According to DFT-LDA, ZrTa2C3 [Pmmm] has an electronic density of states near the Fermi level (within about 0.4 eV) of 0.297 states/eV per atom.
At the DFT (r2SCAN) level, neutral interstitial nitrogen (N_i) in InN3Sc2 [P-3m1, trigonal] (in-plane biaxial strain of +3%, (0001) orientation (pseudocubic {111}), 24-atom simulation cell) shows a net μ_spin per cell of 1 Bohr magnetons and a largest atomic spin magnetic moment of 0.187 Bohr magnetons.
According to rev-vdW-DF2, neutral carbon at an interstitial site (C_i) in ω-Zr [P6/mmm, hexagonal] (36-atom supercell) has an electronic density of states near the Fermi level (within about 0.4 eV) of 1.025 states/eV per atom.
At the PBE+D3(BJ) level, O4Sn3Zn [Pmm2, orthorhombic] shows a hole effective mass (harmonic mean over directions) of 0.662 m_e, a shear modulus (VRH average) of 18.94 GPa, a modulus of elasticity (Hill average) of 47.12 GPa and a νH of 0.244.
According to WC, the (001) surface of thenardite (Na2SO4) [Fddd] (6.2 Å film) has a VBM depth below vacuum of 6.86 eV.
According to DFT (PBE), gallium substituting for beryllium (GaBe) in BeCo [Pm-3m, cubic] (1/16 substitution) has an electronic density of states near the Fermi level (within about 0.4 eV) of 0.889 states/eV per atom, a spin polarization P close to the Fermi level of -37.89 % and a largest atomic spin magnetic moment of 0.457 Bohr magnetons.
At the DFT-LDA level, Se4SnTi [P2/m, monoclinic] shows an electronic density of states near the Fermi level (within about 0.2 eV) of 0.310 states/eV per atom.
At the DFT-LDA level, PtHgSi2 [P-3m1] shows an electronic density of states near the Fermi level (within about 0.4 eV) of 0.370 states/eV per atom.
At the DFT (PBE) level, La2NP [R-3m, rhombohedral] shows an electronic density of states near the Fermi level (within about 0.4 eV) of 0.163 states/eV per atom.
According to DFT (PBE), a neutral tungsten monovacancy (VW) in ordered W0.5Mo0.5Si2 [P2_1/m, monoclinic] (24-atom supercell) has an electronic density of states near the Fermi level (within about 0.4 eV) of 0.118 states/eV per atom.
At the DFT-LDA level, a (010)-oriented AsGaIn2P2 surface [Imm2, orthorhombic] (6.1 Å thick layer) shows a calculated lowest direct bandgap of 0.750 eV.
In experiments on GeO8Zr3 (I-42m), the volume is 10.91 Å³/atom (diffraction). According to DFT (PBEsol), GeO8Zr3 [P2/m, monoclinic] has a mean atomic volume of 11.9 Å^3/atom.
According to PBEsol+D3(BJ), a (111)-oriented diamond cubic Sn surface (11.5-Å-thick slab passivated with hydrogen) has an E_vac − EF of 4.63 eV.
According to DFT (PBEsol), a neutral tellurium-on-selenium antisite (TeSe) in a sheet of GeSb2SeTe3 (28-atom supercell) (remark: doubtful) has a VBM depth below vacuum of 4.38 eV.
According to DFT (r2SCAN), a neutral oxygen monovacancy (VO) (4-fold site) in LuNbO4 [P2/c, monoclinic] (24-atom supercell, elemental reference states) has a ΔEf of 6.07 eV.
According to WC, a (11-20)-oriented AlBNP surface [R3m, rhombohedral] (7.9 Å thick layer) (remark: doubtful: it includes the strain energy of another functional's geometry) has a γ_surf of 1.62 J m⁻².